Simulation summary

Compound, Symmetry, Case, Functional, Remark, ω_max(Γ) [cm-1], lab value
monoclinic Ag2 Ba1 S2 Se2 Sn1, #5, under biaxial strain of +2% in the (001) plane, PET-OMat-S+D3(BJ) (machine-learned potential), without LO-TO splitting, 327, -
otavite (CdCO3), -, at p = 4.5 GPa, PET-OMAD-S (machine-learned potential), without LO-TO splitting, 1404, "CdCO3 (R-3c) at ambient pressure: highest zone-centre phonon = 1393 cm⁻¹ (powder, Raman at ambient conditions)"
monoclinic In4 S1 Se1 Te4, #6, -, rVV10, without LO-TO splitting, 226, -
rhombohedral Cd1 Se4 Te1 Zn4, #160, at p = 1.5 GPa, PBEsol, without LO-TO splitting, 236, -
orthorhombic Al1 Ga1 In2 Sb4, #25, -, r2SCAN, without LO-TO splitting, 315, -
trigonal Cd3 Mg1 Te4, #156, at the lattice parameters of MgZn3Te4, PBEsol, without LO-TO splitting, 315, -
cubic Si1 W1, #198, at the lattice parameters of CrSi, MACE-MPA-0 (machine-learned potential), without LO-TO splitting, 507, -
BaAs2, C2/c, -, PET-MAD-S 1.6 (machine-learned potential), doubtful: it relaxed to a cell whose proportions differ from the given one's by over 8%; without LO-TO splitting, 116, -
InGa4N5, R3m, -, GFN1-xTB (tight binding), without LO-TO splitting, 513, -
orthorhombic Hg2 S1 Se1, #26, -, PET-OMat-S+D3(BJ) (machine-learned potential), without LO-TO splitting, 254, -
monoclinic Na3 O8 P2 Y1, #12, -, SevenNet-0+D3(BJ) (machine-learned potential), without LO-TO splitting, 1107, -
HfVGe4, C2/m, -, r2SCAN, without LO-TO splitting, 244, -